Simulation summary

| Crystal | Space group | System | measured | Functional | Remark | Result |
|---|---|---|---|---|---|---|
| hexagonal GeSb₄Te₇ | P3̄m1 | - | formation enthalpy -135.32 kJ/mol (layered tetradymite-like, 298 K, silver-saturated, extrapolated from 455-505 K, EMF of galvanic cells) | DFT (LDA) | doubtful: it includes the strain energy of another functional's geometry | heat of formation -0.1 eV per atom |
| monoclinic ordered Ge₀.₂₅Sn₀.₇₅O | Cm | - | - | r2SCAN+rVV10 | - | heat of formation -1.2 eV per atom |
| trigonal AlAsB₂P₂ | P3m1 | - | - | TPSS | - | atomic volume 15 A^3/atom |
| monoclinic ordered Ga₀.₅Al₀.₅P | Cm | -1.5% [010] uniaxial strain | - | DFT-PBE | - | lattice parameter a 25.60 Å; b-axis lattice constant 3.838 Å; lattice parameter c 6.769 Å; ρ_calc 3.183 g/cc; average distance from each atom to its closest neighbor 2.373 Å; shortest Al–X distance (X in the first shell) 2.369 Å |
| hexagonal K₃Sb | - | - | band gap 1.1 eV (α) | GW (G0W0 from PBE) | - | theoretical direct gap Eg,dir 0.832 eV |
| SnCdSe2 | - | sheet | - | DFT-PBEsol | doubtful | ionization energy 4.9 eV |
| monoclinic ordered K₀.₅Li₃.₅NiO₃ | C2/m | - | - | DFT-r2SCAN | - | maximum local spin moment 1.460 Bohr magnetons |
| CsRbSn2Br6 | P4/mmm | +2% biaxial strain in the (100) plane | - | DFT-PBE | doubtful | elastic strain energy 4.397 meV/atom |
| trigonal CHfN₂W₂ | P3̄m1 | - | - | MACE-MPA-0 (machine-learned potential) | - | elastic modulus C44 72.45 GPa |
| tetragonal AlCu₃FePd₃ | P4̄m2 | - | - | EAM (force field) | without LO-TO splitting | top zone-centre optical mode 278 cm^-1 |
| tetragonal ordered CuGa₀.₅Al₀.₅Te₂ | I4̄ | +1% isotropic strain within the (001) plane | - | DFT-PBEsol | - | lattice parameter a 6.055 Å; lattice parameter c 11.82 Å; ρ_calc 5.628 g/cc; average distance from each atom to its closest neighbor 2.578 Å; shortest Te–X distance (X in the first shell) 2.554 Å; longest Te–X distance (X = first-shell neighbor) 2.650 Å |
| α-O₂Te | P4₁2₁2 | -2.4% [110] uniaxial strain | unstrained O2Te (P41212): volume 14.70 Å³/atom (diffraction) | DFT-PBEsol | - | atomic volume 14 A^3/atom |
| L10 PdPt | P4/mmm | -1.5% isotropic strain within the (001) plane | - | rVV10 | - | atomic volume 16 A^3/atom |
| HfTiNb2Si8 | Imm2 | - | - | DFT-r2SCAN | - | D(E) averaged from about 0.4 eV below to about 0.4 eV above EF 0.370 states/eV per atom |
| rhombohedral BiSb | R3m | - | - | AM05 | - | heat of formation 0.0 eV per atom |
| orthorhombic Si₂TaZr | Pmc2₁ | - | - | PET-OMat-S (machine-learned potential) | - | atomic volume 16 A^3/atom |
| Hf2N | P42/mnm | - | - | rSCAN | - | D(E) averaged from about 0.2 eV below to about 0.2 eV above EF 0.386 states/eV per atom |
| trigonal Hf₂S₆Zr | P3̄m1 | -0.75% isotropic strain within the (0001) plane | - | PBE+D3(BJ) | - | elastic strain energy 1.392 meV/atom; mean in-plane stress (negative in compression) -1.297 GPa |
| monoclinic ordered Cd₀.₅Zn₀.₅S₀.₂Te₀.₈ | Cm | -1% isotropic strain within the (100) plane | - | DFT-PBEsol | - | lattice parameter a 35.88 Å; b-axis lattice constant 4.297 Å; lattice parameter c 7.452 Å; ρ_calc 5.719 g/cc; average distance from each atom to its closest neighbor 2.590 Å; shortest Cd–X distance (X in the first shell) 2.509 Å |
| hexagonal BaSe₃V | P6₃/mmc | ferromagnetic | - | MS2 | doubtful: it includes the strain energy of another functional's geometry | heat of formation -1.3 eV per atom |
| Y2Se3 | - | sheet, on the lattice of Bi2Se3 | - | DFT-PBEsol | - | theoretical Eg 2.0 eV |
| tetragonal Cu₃FeMnNi₃ | P4̄m2 | same cell size and shape as MnFePd₃Ni₃ | - | DFT-PBEsol | - | magnetization M 1.1 μB per atom |
| GeSe | - | two-dimensional crystal, +0.75% in-plane biaxial strain | - | DFT-HSE06 | - | electron affinity (EA) 3.3 eV |
| tetragonal O₅SnW | I4mm | - | - | DFT-PBE | doubtful | directionally averaged hole effective mass (harmonic mean) 1.610 m0 |